{"formula": "MnIr5", "sg": "#65", "xc": "DFT-r2SCAN", "formation enthalpy [eV atom⁻¹]": -0.2}
{"formula": "Ba2LuFeO6", "sg": "#225", "xc": "AM05", "remark": "not the ground state", "frequency of the lowest Γ-point optical mode (negative values denote imaginary frequencies) [cm⁻¹]": 115.8}
{"formula": "β-vanadium(V) oxide", "xc": "r2SCAN+D3(BJ)", "formation enthalpy [eV atom⁻¹]": -2.4, "observed": "V2O5 (Pmmn): formation enthalpy -370.6 kcal/mol (298.15 K)"}
{"formula": "LaTlS2", "sg": "#160", "xc": "DFT-PBEsol", "static dielectric constant": 23}
{"formula": "tungsten phosphide", "sg": "#187", "xc": "PET-OMAD-S (machine-learned potential)", "C44 [GPa]": 188.4, "maximum zone-centre vibrational frequency of the computational cell [cm⁻¹]": 405.3, "Poisson's ratio (Hill)": 0.282, "polycrystalline longitudinal sound velocity [km/s]": 5.723, "polycrystalline shear wave velocity [km/s]": 3.153, "θD from elastic constants [K]": 431.6, "observed": "WP (Pnma): Debye temperature 472 K (single crystal, calorimetric, low-temperature specific heat)"}
{"formula": "Nb2NiAl3", "sg": "#194", "xc": "DFT-HSE06", "C33 [GPa]": 335.3, "C44 [GPa]": 119.5, "Poisson's ratio (Hill)": 0.213, "polycrystalline longitudinal sound velocity [km/s]": 7.354, "polycrystalline shear wave velocity [km/s]": 4.443, "θD from elastic constants [K]": 597.0}
{"formula": "aluminum thiophosphate", "sg": "#23", "xc": "r2SCAN+rVV10", "remark": "doubtful: it includes the strain energy of another functional's geometry", "ΔE relative to I-4 [meV per atom]": 6.49}
{"formula": "Rb2PdCd2Cl8", "sg": "C2/m", "xc": "r2SCAN+D3(BJ)-ATM", "formation enthalpy [eV atom⁻¹]": -1.5}
{"formula": "Al3GaPAsSb2", "sg": "#38", "xc": "DFT-r2SCAN", "average nearest-neighbor distance around Al (CN = 4) [Å]": 2.544}
{"formula": "Fr4Au4Se3S", "sg": "#44", "case": "at 3 GPa", "xc": "DFT-r2SCAN", "cell volume per atom [Å³/atom]": 33}
{"formula": "HfZrPt2Ga4", "sg": "#38", "xc": "DFT-PBEsol", "DOS within ~0.2 eV of EF [states/eV per atom]": 0.385}
{"formula": "SrMnRuP2", "sg": "#119", "xc": "DFT-r2SCAN", "remark": "not the ground state; doubtful: it relaxed to a cell whose proportions differ from the given one's by over 8%", "DOS within ~0.2 eV of EF [states/eV per atom]": 0.427, "spin polarisation in the vicinity of the Fermi level [%]": -13.63, "largest local spin magnetic moment μ_spin [Bohr magnetons]": 2.915}
{"formula": "Cs2RbRhF6", "sg": "#148", "xc": "DFT-PBEsol", "cell volume per atom [Å³/atom]": 19}
{"formula": "CaZn2SiAs", "sg": "#107", "xc": "DFT-HSE06", "calculated VBM–CBM gap [eV]": 0.0}
{"formula": "NiAs-type chromium(II) selenide", "xc": "r2SCAN+rVV10", "remark": "not the ground state", "net spin moment [μB per atom]": 2.0}
{"formula": "BaZrO3", "sg": "R-3c", "xc": "DFT-HSE06", "calculated VBM–CBM gap [eV]": 4.8, "observed": "BaZrO3 (perovskite, Pm-3m): band gap 5.0 eV (powder, optical spectroscopy)"}
{"formula": "Ca3Al2S6", "sg": "R3", "xc": "r2SCAN+rVV10", "me* [m₀]": 0.43}
{"formula": "FrOsF6", "sg": "R-3m", "case": "-1% biaxial strain in the (10-10) plane", "xc": "DFT-HSE06", "cell volume per atom [Å³/atom]": 21}
{"formula": "ordered W0.5Mo0.5Pt2", "sg": "#123", "xc": "optB88-vdW", "cell volume per atom [Å³/atom]": 16}
{"formula": "AlIn3Ga2As2P4", "sg": "#5", "xc": "DFT-r2SCAN", "cell volume per atom [Å³/atom]": 24}
{"formula": "CsNaCd2Sb2", "sg": "#164", "xc": "SevenNet-l3i5 (machine-learned potential)", "B0 [GPa]": 18}
{"formula": "dimolybdenum nitride", "sg": "#194", "xc": "DFT-r2SCAN", "DOS within ~0.2 eV of EF [states/eV per atom]": 0.765}
{"formula": "Cs4Ca2MgZnAs4", "sg": "#121", "xc": "DFT-PBEsol", "remark": "doubtful", "harmonic mean of the directional hole effective masses [m₀]": 1.001}
{"formula": "SrZrRh2", "sg": "#123", "xc": "DFT-PBEsol", "cell volume per atom [Å³/atom]": 20}
{"formula": "Fe3CoNi2", "sg": "#123", "xc": "rVV10", "net spin moment [μB per atom]": 1.7}
{"formula": "C40 vanadium disilicide", "xc": "RPA@r2SCAN", "formation enthalpy [eV atom⁻¹]": -0.4, "observed": "formation enthalpy -30 kcal/mol (298 K)"}
{"formula": "MgZnGeSe4", "sg": "#82", "xc": "SevenNet-l3i5 (machine-learned potential)", "cell volume per atom [Å³/atom]": 26}
{"formula": "Cs2SrCaBr6", "sg": "Fm-3m", "xc": "MS0", "me* [m₀]": 0.38}
{"formula": "ScO2", "sg": "Immm", "xc": "WC", "calculated VBM–CBM gap [eV]": 3.2}
{"formula": "La2Au2SbP", "sg": "#156", "xc": "DFT-r2SCAN", "DOS within ~0.2 eV of EF [states/eV per atom]": 0.342}
{"formula": "TlIn3Br4", "sg": "#65", "xc": "rev-vdW-DF2", "cell volume per atom [Å³/atom]": 37}
{"formula": "In4Se3S", "sg": "R3m", "case": "at 1 GPa", "xc": "r2SCAN+D3(BJ)", "a [Å]": 3.958, "lattice parameter c [Å]": 49.12, "D_calc [g cm⁻³]": 5.444, "average nearest-neighbor distance [Å]": 2.602, "shortest S nearest-neighbour distance [Å]": 2.539, "maximum first-shell S–neighbour separation r_max [Å]": 2.539}